Computed values

PET-OMat-S (machine-learned potential) predicts that Ni3Pt2Mn in P4/mmm has an average volume per atom of 12.9 Å³ per atom.
DFT (r2SCAN) predicts that the Cr-Al compound CrAl3 in Pm-3m has an average volume per atom of 14.8 Å³ per atom.
DFT-PBEsol gives calcium lead tin oxide (CaPbSn2O6) in P4/mmm an average volume per atom of 13.3 Å³ per atom.
DFT (LDA) predicts that zirconium tungsten hafnium silicide (Zr2WHfSi4) in Pm has an average volume per atom of 15.9 Å³ per atom.
PET-OMAD-S (machine-learned potential) predicts that cubic mercury(II) fluoride has an average volume per atom of 14.1 Å³ per atom. In experiments on HgF2 (Fm-3m), the volume is 14.17 Å³/atom (diffraction).
DFT (r2SCAN) predicts that yttrium aluminum zirconium oxide (YAlZrO5) in Amm2 (at 6 GPa) has an average volume per atom of 13.0 Å³ per atom.
r²SCAN+D3(BJ) predicts that GeSiC2 in P-6m2 (+1% uniaxial strain along [0001]) has an average volume per atom of 15.2 Å³ per atom.
DFT-PBEsol gives indium gallium aluminum antimonide (InGaAl2Sb4) in Pmm2 (at 2 GPa) an average volume per atom of 29.3 Å³ per atom.
PET-MAD-S 1.6 (machine-learned potential) predicts that Pb2SSe in Imma has an average volume per atom of 28.2 Å³ per atom.
DFT-PBEsol gives Ba2ZrSnO6 in P4/mmm (+1% uniaxial strain along [100]) an average volume per atom of 14.4 Å³ per atom.
DFT (LDA) gives In4TeSe2S in P3m1 an average volume per atom of 28.2 Å³ per atom.
SevenNet-l3i5 (machine-learned potential) gives NiAs-type MnSb in P63/mmc (remark: not the ground state) an average volume per atom of 20.4 Å³ per atom. In experiments on MnSb (P63/mmc), the volume is 21.42 Å³/atom (diffraction).